Computed values

When Pd$_3$AuTl$_2$Se in No. 139 is calculated with r²SCAN+rVV10, the volume is 19.6 Å³ per atom.
In experiments on La3LuSe6 (Pnnm), the volume is 26.68 Å³/atom (193 K, diffraction). We ran r²SCAN+rVV10 on La$_3$LuSe$_6$ in No. 58 and found that its volume is 27.0 Å³ per atom.
We ran r2SCAN on CdPtO$_3$ in No. 63 and found that its volume is 11.3 Å³ per atom.
When LiCa3N in Pm-3m is calculated with r2SCAN, the volume is 24.8 Å³ per atom.
We ran r2SCAN on Tl2Si4O9 in P63/m and found that its volume is 12.5 Å³ per atom.
When SrMg$_2$Bi$_2$ in No. 164 is calculated with r2SCAN, the volume is 32.1 Å³ per atom.
When SmTcPO in No. 129 is calculated with r2SCAN, the volume is 16.6 Å³ per atom.
Experimentally, Li2CaGeO4 (I-42m) has a volume of 10.89 Å³/atom (diffraction). When Li2CaGeO4 in I-42m is calculated with r2SCAN, the volume is 10.8 Å³ per atom.